Rb₂AgLuF₆ (Fm3̄m, No. 225) by PET-MAD-S 1.6 (machine-learned potential) => volume 18.3 Å³/atom
EuAg₂Si₂ (I4/mmm, No. 139), under biaxial strain of -0.8% in the (110) plane by PET-OMat-S (machine-learned potential) => volume 19.5 Å³/atom; vs experimental value: unstrained EuAg2Si2 (I4/mmm): volume = 19.48 Å³/atom (diffraction)
In2Al2AsSb3 (Fmm2) by r2SCANh => volume 29.8 Å³/atom
TaMn₄Au (F4̄3m, No. 216) by MACE-MPA-0 (machine-learned potential) => volume 13.1 Å³/atom
Ir2Ni2Cu2AlGa5 (I4mm), at 4 GPa by PBEsol => volume 12.6 Å³/atom
Ti₂WMoCo₈ (P3m1, No. 156) by r²SCAN (remark: doubtful) => volume 12.3 Å³/atom
Mo₂Co₃Si₄ (Imm2, No. 44), under biaxial strain of +2.4% in the (001) plane by r²SCAN => volume 13.9 Å³/atom
GeSi8C (R3m), -4.5% uniaxial strain along [11-20] by PBEsol => volume 17.9 Å³/atom
moganite (silicon dioxide) (C2/c, No. 15) by BKS (force field) (remark: doubtful) => volume 12.1 Å³/atom; vs experimental value: volume = 12.67 Å³/atom (298 K, diffraction)
YScTe₄ (C2/c, No. 15) by PBEsol => volume 27.4 Å³/atom
Mn₂FeAl₅ (Amm2, No. 38) by PBEsol => volume 13.2 Å³/atom
TiBi₂FeO₆ (R3, No. 146) by r²SCAN => volume 12.7 Å³/atom
TeAsI (C2) by HSE06+D3 => volume 33.3 Å³/atom
tungsten (Im3̄m, No. 229), -0.5% [110] uniaxial strain by LDA => volume 15.4 Å³/atom; vs experimental value: unstrained W (Im-3m): volume = 15.85 Å³/atom (298 K, diffraction)
Lu₃CP (Cmcm, No. 63) by PET-OMAD-S (machine-learned potential) => volume 18.4 Å³/atom
CH₂As₄ (P1, No. 1) by PET-OMat-S+D3(BJ) (machine-learned potential) (remark: doubtful: it relaxed to a cell whose proportions differ from the given one's by over 8%) => volume 18.0 Å³/atom